At the DFT (PBE) level, Li2Zn (space group R3m) shows an electronic DOS in a window of about ±0.2 eV centered on the Fermi energy of 0.404 states/eV per atom and a mean magnitude of the group velocity on the Fermi surface of 8.063 10⁵ m/s.

According to PW91, AlInSb2 (space group P3m1) (remark: doubtful: it includes the strain energy of another functional's geometry) has a ΔE_f of -0.14 eV per atom.

According to MEAM (force field), alpha-Ti (space group P63/mmc) (+2.4% biaxial strain in the (0001) plane) has a strain energy of 11.05 meV per atom and a mean in-plane stress σ_∥ (positive = tensile) of 3.985 GPa.

At the DFT (PBEsol) level, CHf2N3Ti6 (space group C2/m) (-1.5% uniaxial strain parallel to [100]) shows an electronic DOS in a window of about ±0.4 eV centered on the Fermi energy of 0.529 states/eV per atom, a strain energy of 2.109 meV per atom and a σ_uniaxial (tensile > 0) of -3.302 GPa.

According to PET-OMat-S (machine-learned potential), Rb2MnSe2 (space group Ibam) (+1.2% biaxial strain in the (100) plane) has a mean atomic volume of 34.7 Å^3/atom. When unstrained Rb2MnSe2 (Ibam) is measured, the volume is 33.13 Å³/atom (diffraction).

According to DFT (PBEsol), ZrTiO4 (space group P-4m2) has a calculated E_g of 2.37 eV. In the lab, ZrTiO4 (alloy, Pbcn) shows a band gap of 3.65 eV (diffuse reflectance at room temperature).

At the DFT (PBEsol) level, Ba3HfO9Zr2 (space group Cmmm) shows an electron effective mass of 0.48 m_e.

According to PET-OMat-S (machine-learned potential), Co2MnNi (space group Pmm2) has a mean atomic volume of 11.0 Å^3/atom.

According to DFT (PBEsol), Ir3Mn (space group Cmcm) (-1% biaxial strain parallel to (001)) has a lattice parameter along the a axis of 5.326 Å, a unit-cell parameter b of 9.231 Å, a cell parameter along the c axis of 4.292 Å, a mass per unit volume of 19.88 g/cc, a mean nearest-neighbor separation of 2.626 Å and a shortest Ir–X distance (X in the first shell) of 2.625 Å.

At the rev-vdW-DF2 level, SnWS2Te2 (space group P3m1) shows a lattice parameter along the a axis of 3.246 Å, a cell parameter along the c axis of 15.51 Å, a mass per unit volume of 7.299 g/cc and a mean nearest-neighbor separation of 2.841 Å.

According to MACE-MPA-0 (machine-learned potential), CuMnP (space group P-62m) has a lowest optical phonon frequency at Γ (imaginary shown as negative) of 82.71 cm^-1.

At the r2SCAN meta-GGA level, Cl4Ta (space group P4/mcc) shows a ΔE_f of -1.43 eV per atom. In experiments on Cl4Ta (phase not stated), the formation enthalpy is -167.7 kcal/mol (298 K).

At the DFT (PBEsol) level, Mg (space group R-3m) (remark: doubtful: it includes the strain energy of another functional's geometry) shows an E − E_hcp of 5.25 meV per atom.

At the DFT (PBEsol) level, O3S3W2 (space group Cmm2) (+1% uniaxial strain parallel to [010]) shows a calculated E_g of 0.00 eV.

According to rev-vdW-DF2, Ag2HfO4Sn (space group Cm) has a ΔE_f of -1.70 eV per atom.

According to PET-OMat-S (machine-learned potential), Bi2FeO6Ru (space group R3) (+1% biaxial strain parallel to (0001)) has a mean atomic volume of 13.3 Å^3/atom.